Simulation summary

MS2 gives a neutral Ti vacancy (site 1 of 2) in WTi3O8 in Cmmm (24-atom cell, from the pure elements) (remark: doubtful: it includes the strain energy of another functional's geometry) an E<sub>form</sub> of 4.18 eV.

PBE+D3 predicts that a nanosheet of rhombohedral SnZnSe<sub>2</sub> in R3m (2 layers) has an average electron effective mass of 0.43 m0.

DFT-LDA gives a nanosheet of orthorhombic WO<sub>2</sub>F<sub>2</sub> in Cmcm (2 layers) an EA of 6.53 eV.

GGA-PBE predicts that monoclinic SnGe<sub>2</sub>Si<sub>3</sub>N<sub>8</sub> in Pm has a calculated maximum bandgap in the neighbourhood of the Fermi energy of 2.641 eV and a calculated electronic gap between occupied and empty levels of 2.641 eV.

GGA-PBE predicts that MgZnGe2O6 in R3 has a mean atomic volume of 10.2 A^3/atom.

AM05 gives trigonal Nb<sub>8</sub>CN<sub>7</sub> in P-3m1 (remark: doubtful: it includes the strain energy of another functional's geometry) an E<sub>mix</sub> (ref. NbN and NbC, both P63/mmc) of -15.26 meV per atom.

HSE06@PBE gives a (10-10) slab of greenockite (CdS) (10.9 Å film) a calculated lowest direct band-gap energy E<sub>dir</sub> of 2.290 eV. Experimentally, bulk CdS (P63mc) has a band gap of 2.5 eV.

r²SCAN gives the Bi<sub>Te</sub> defect (next to 3 Mo) in trigonal TaMoSe<sub>2</sub>Te<sub>2</sub> in P3m1 (under +1.2% of biaxial strain in the (0001) plane, 25% Bi) (remark: doubtful) a mean density of states in a window of roughly ±0.4 eV centred on E<sub>F</sub> of 0.572 states/eV per atom.

GGA-PBE predicts that In substituting for Si (site 4 of 4) in Ir2PtPdSi4 in Pm (25% In) has a mean density of states in a window of roughly ±0.4 eV centred on E<sub>F</sub> of 0.276 states/eV per atom.

GGA-PBEsol gives monoclinic Be<sub>2</sub>CdZnTe<sub>3</sub>Se in Cm a theoretical density of 5.532 g cm⁻³, a mean NN distance of 2.408 Å, a unit-cell edge length a of 13.51 Å, a unit cell dimension b of 4.109 Å, a lattice constant c of 7.201 Å and an angle β between the conventional lattice vectors a and c of 99.00 °.

GGA-PBE gives the P<sub>S</sub> defect in hexagonal WMoS<sub>2</sub>Te<sub>2</sub> in P-6m2 (under -1.6% of biaxial strain in the (0001) plane (on the ordered crystal's own axes), 1 in 8) (remark: doubtful) a calculated maximum bandgap in the neighbourhood of the Fermi energy of 0.377 eV.

GGA-PBEsol gives tetragonal TaNbRu<sub>2</sub> in P4/mmm a ΔH<sub>f</sub> of -0.26 eV atom⁻¹.

GGA-PBE gives a (100) slab of orthorhombic Mg<sub>2</sub>SnO<sub>4</sub> in Pbam (13.0 Å film) a valence band maximum below the vacuum level of 6.49 eV.

HSE predicts that a (001) slab of CaCl2-type CaBr<sub>2</sub> (10.8 Å film) has an EA of 1.77 eV.

PBE0@PBE predicts that the V<sub>O</sub><sup>0</sup> defect (site 2 of 4) in monoclinic Si<sub>3</sub>CO<sub>8</sub> in C2 (24-atom cell) has a calculated maximum bandgap in the neighbourhood of the Fermi energy of 8.021 eV and a calculated electronic gap between occupied and empty levels of 8.021 eV.

r²SCAN gives the N<sub>Ge</sub> defect in cubic Si<sub>4</sub>GeC<sub>3</sub> in P-43m (1 in 4) a mean density of states in a window of roughly ±0.4 eV centred on E<sub>F</sub> of 0.044 states/eV per atom.